compound & space group & system & measured & functional & remark & result \\
\hline
cubic BaF$_{2}$ & - & (110) in-plane biaxial strain of -1% & unstrained BaF2 (fluorite, Fm-3m): highest zone-centre phonon = 240.9 cm⁻¹ (single crystal, 300 K, Raman spectroscopy) & GGA-PBE & without LO-TO splitting & top zone-centre optical mode 243 cm^-1 \\
PbS & P6$_{3}$/mmc & - & PbS (phase not stated): band gap = 0.41 eV (direct, bulk) & PBE0 & doubtful: the run may have ended in a false, metastable or unconverged electronic or spin state & theoretical VBM–CBM gap 0.19 eV \\
cinnabar-type CdTe & - & at the lattice parameters of HgTe & unstrained CdTe (zinc blende, F-43m): band gap = 1.47 eV (298 K) & GGA-PBEsol & - & theoretical VBM–CBM gap 0.19 eV \\
ClHg$_{2}$P & P3m1 & at the lattice parameters of Cd$_{2}$PCl & - & GGA-PBEsol & without LO-TO splitting & top zone-centre optical mode 298 cm^-1 \\
F$_{4}$MgNaRb & P4/mmm & - & - & GGA-PBEsol & - & formation energy per atom -2.89 eV/atom \\
AuP$_{2}$SbSe$_{6}$ & C2 & - & - & PBE+D3(BJ) & - & electron effective mass m* 0.50 m_e \\
Cd$_{4}$La & I4/mmm & - & - & r²SCAN & - & mean atomic volume 25.6 Å^3/atom \\
Ca$_{2}$Mn$_{2}$N & P4/mmm & (001) in-plane biaxial strain of +1% & - & CHGNet 0.3.0 (machine-learned potential) & - & mean atomic volume 19.6 Å^3/atom \\
CoFe$_{3}$Pt$_{2}$ & P3m1 & - & - & MS2 & doubtful: it includes the strain energy of another functional's geometry & formation energy per atom 0.03 eV/atom \\
VTa3P4 & Pmm2 & - & - & GGA-PBEsol & doubtful: it includes the strain energy of another functional's geometry & formation energy per atom -0.97 eV/atom \\
Ga$_{2}$NP & P$\bar{4}$m2 & - & - & MACE-MPA-0 (machine-learned potential) & - & single-crystal elastic constant C44 43.43 GPa; Poisson's ratio (Voigt–Reuss–Hill average) 0.306; empirical Vickers hardness estimate 5.371 GPa; polycrystalline P-wave velocity 5.176 km/s; transverse wave speed c$_{T}$ in a polycrystalline solid 2.735 km/s; Debye temperature Θ$_{D}$ from the average sound velocity 360.5 K \\
Mg$_{2}$Sn & Fm$\bar{3}$m & at the lattice parameters of Mg$_{2}$Pb & - & GGA-PBE & - & mean density of states in a window of roughly ±0.2 eV centred on E$_{F}$ 0.104 states/eV per atom \\
Cd$_{4}$S$_{3}$Se & P3m1 & - & - & WC & - & theoretical VBM–CBM gap 0.62 eV \\
Pb2C & Imma & - & - & PET-MAD-S 1.6 (machine-learned potential) & - & mean atomic volume 24.8 Å^3/atom \\
Ag$_{2}$NbO$_{6}$Ta & R$\bar{3}$ & - & - & HSE06 & - & theoretical minimum vertical band gap 2.949 eV \\
Mo$_{3}$S$_{8}$W & Pmm2 & (010) in-plane biaxial strain of +0.75% & - & r2SCAN+D3(BJ) & - & mean atomic volume 18.1 Å^3/atom \\
GaS$_{4}$V & Cmmm & at 6 GPa & - & GGA-PBEsol & - & mean density of states in a window of roughly ±0.2 eV centred on E$_{F}$ 0.392 states/eV per atom \\
GaBP2 & R3m & -0.5% uniaxial strain along [0001] & - & rSCAN & - & energy relative to the unstrained structure 0.385 meV atom⁻¹; longitudinal stress in uniaxial tension (+) or compression (−) -1.412 GPa \\
AgCl$_{2}$K & P4/mmm & - & - & PET-OMat-S (machine-learned potential) & - & mean atomic volume 26.7 Å^3/atom \\
LiMn$_{3}$NaO$_{6}$ & C2 & - & - & CHGNet 0.3.0 (machine-learned potential) & - & Hill shear modulus 30.14 GPa; aggregate Young's modulus Y (VRH) 78.32 GPa; Poisson's ratio (Voigt–Reuss–Hill average) 0.299; polycrystalline P-wave velocity 5.199 km/s; transverse wave speed c$_{T}$ in a polycrystalline solid 2.783 km/s; Debye temperature Θ$_{D}$ from the average sound velocity 412.7 K \\
In2PAs & R3m & - & - & PET-OMAD-S (machine-learned potential) & - & mean atomic volume 26.8 Å^3/atom \\
SSe$_{3}$SnZr & - & two-dimensional crystal, ε$_{xx}$ = +3.6%, other strain components zero, x ∥ shortest lattice vector & - & GGA-PBEsol & doubtful & electron work function 6.16 eV \\
Ga5P4As & R3m & - & - & PET-MAD-S 1.6+D3(BJ) (machine-learned potential) & without LO-TO splitting & top zone-centre optical mode 386 cm^-1 \\
MgP$_{2}$Si & Pna2$_{1}$ & - & MgP2Si (I-42d): volume = 20.65 Å³/atom (diffraction) & SevenNet-l3i5 (machine-learned potential) & - & mean atomic volume 21.3 Å^3/atom \\